Computed values

hexagonal La10Si8O3 [P6/mmm, No. 191]; r²SCAN; volume: 23 Å³/atom; vs experimental value: volume = 23.25 Å³/atom (298 K, diffraction)
cubic Li2PtAl [F-43m, No. 216]; r²SCAN; volume: 14 Å³/atom; vs experimental value: volume = 13.47 Å³/atom (diffraction)
Heusler ScAu2Al; r²SCAN; volume: 18 Å³/atom
Pt2Si [I4/mmm]; r²SCAN; volume: 15 Å³/atom; vs experimental value: volume = 15.49 Å³/atom (diffraction)
ReB2-type MnB2, spin polarisation off; r²SCAN; volume: 8 Å³/atom; vs experimental value: MnB2 (P6/mmm): volume = 7.93 Å³/atom (diffraction)
cubic perovskite BaTiO3; r²SCAN; volume: 13 Å³/atom; vs experimental value: volume = 12.86 Å³/atom (diffraction)
La8Ge5Te [I-4]; r²SCAN; volume: 30 Å³/atom
tetragonal V6Ga2N [I4/mmm, No. 139]; r²SCAN; volume: 13 Å³/atom
monoclinic ScSe2 [C2/m, No. 12]; r²SCAN; volume: 24 Å³/atom
rock-salt HfN; r²SCAN; volume: 12 Å³/atom; vs experimental value: volume = 11.53 Å³/atom (diffraction)
monoclinic Zr4Co2In5 [P2/m, No. 10]; r²SCAN; volume: 20 Å³/atom
tetragonal TiCo4Ga3 [I4/mmm, No. 139]; r²SCAN; volume: 12 Å³/atom
PbFCl-type LaSF; r2SCAN+rVV10; volume: 19 Å³/atom; vs experimental value: volume = 18.96 Å³/atom (diffraction)
orthorhombic V3GaC [Cmcm, No. 63]; r²SCAN; volume: 12 Å³/atom
rhombohedral ZnInAsTe [R3m, No. 160]; r²SCAN; volume: 29 Å³/atom
monoclinic Sr3PtSn3 [C2/m, No. 12]; r²SCAN; volume: 30 Å³/atom